GeSi5N8 in I-4, +2% biaxial strain in the (110) plane, other dimensions held / HSE06@PBE / computed direct band gap: 5.005 eV
ZnSiN2 (zinc silicon nitride) in R3m / PBEsol / computed direct band gap: 0.733 eV
Li2CaSiO4 (lithium calcium orthosilicate) in P3_121, +2.4% uniaxial strain along [0001], other dimensions held / HSE06@PBE / computed direct band gap: 6.770 eV
SbNbO4 in Cmmm / HSE06 / computed direct band gap: 1.222 eV; vs measured: SbNbO4 (Pna21): band gap = 3.1 eV (powder)
HfZrO4 in P21/c / PW91 / computed direct band gap: 3.677 eV
Hf2SSe3 in P3m1 / GW (G₀W₀@LDA) / computed direct band gap: 1.822 eV; vs measured: Hf2SSe3 (alloy, P-3m1): band gap = 1.35 eV (300 K, optical absorption edge)
Pb2ZrTiO6 in P4mm / HSE06 / computed direct band gap: 3.421 eV
InAlO3 in R3m, +1.6% uniaxial strain along [0001] / PBEsol / computed direct band gap: 2.157 eV
Ge3Hf3N8 in P-6 / rSCAN / computed direct band gap: 2.080 eV
GaAlO3 in Cm, +0.75% biaxial strain in the (001) plane / HSE06@PBE / computed direct band gap: 5.061 eV; vs measured: GaAlO3 (alloy, R-3c): band gap = 6.45 eV (film, XPS energy-loss onset)
SnCdBi4Te8, sheet / HSE06@PBE / computed direct band gap: 0.737 eV
Sc4InN5 in I4/mmm / HSE06+D3(BJ)-ATM / computed direct band gap: 1.261 eV
PbTiN2 in P4/nmm, -3.6% biaxial strain in the (100) plane / B3LYP / computed direct band gap: 1.844 eV
orthorhombic magnesium silicon nitride in Pna2_1, +3% biaxial strain in the (010) plane, other dimensions held / HSE06@PBE / computed direct band gap: 5.302 eV; vs measured: MgSiN2 (Pna21): smallest direct gap = 6.35 eV (film, optical transmittance)
double perovskite barium yttrium niobate, +1% biaxial strain in the (111) plane / PBEsol / computed direct band gap: 2.934 eV; vs measured: unstrained Ba2YNbO6 (Fm-3m): band gap = 3.8 eV (powder, diffuse reflectance)
InNbO2Te2 in P2_1, +2% uniaxial strain along [001] / HSE06@PBE / computed direct band gap: 1.060 eV